Compound	Symmetry	Case	Method	Result	experiment
Cd3HgS2Se2	R3m, rhombohedral	lithium incorporated on the mercury sublattice, 1 out of 4	r²SCAN	lattice parameter along the a axis 4.223 Å; cell length c 41.65 Å; average distance from the dopant site to its 4 nearest neighbors 2.471 Å; per-atom volume change ΔV/V0 -1.592 %	-
YRh2Zn3	P6/mmm, hexagonal	lithium incorporated on the zinc sublattice, 1 out of 18	r²SCAN	lattice parameter along the a axis 5.249 Å; cell length c 4.145 Å; average distance from the dopant site to its 8 nearest neighbors 2.585 Å; per-atom volume change ΔV/V0 -0.177 %	-
Pr2CuO4	I4/mmm, tetragonal	-	PBEsol	lattice parameter along the a axis 3.907 Å; cell length c 11.71 Å; calculated density 7.604 g/cm^3; mean nearest-neighbor separation 2.157 Å; shortest interatomic distance 1.954 Å	a = 3.961, c = 12.22 Å (298 K, powder XRD)
Zr5Sb3S	P6_3/mcm, hexagonal	molybdenum incorporated on the antimony sublattice, 1 out of 12	r²SCAN	lattice parameter along the a axis 8.473 Å; cell length c 6.048 Å; average distance from the dopant site to its 13 nearest neighbors 3.167 Å; per-atom volume change ΔV/V0 -0.369 %	-
Hf2PdNi3Al2	P-4m2, tetragonal	manganese incorporated on the nickel sublattice (site 2 of 3), 1 out of 12	r²SCAN	lattice parameter along the a axis 4.325 Å; cell length c 6.179 Å; average distance from the dopant site to its 8 nearest neighbors 2.617 Å; per-atom volume change ΔV/V0 -0.034 %	-
KBi2NbO6	C2/c, monoclinic	-	PBEsol	lattice parameter along the a axis 10.78 Å; length of lattice vector b 10.02 Å; cell length c 6.254 Å	-
ScPd2Ga	Fm-3m, cubic	-	r²SCAN	lattice parameter along the a axis 6.337 Å	a = 6.331 Å (polycrystal, Guinier powder XRD)
Ca2Au2Al	-	(100) film, film thickness ~15 Å, plane indexed on the ordered lattice	PBEsol	lattice parameter along the a axis 5.798 Å; length of lattice vector b 7.890 Å; mean nearest-neighbor separation 2.762 Å; geometric thickness (center to center of the outermost atoms) 12.91 Å	-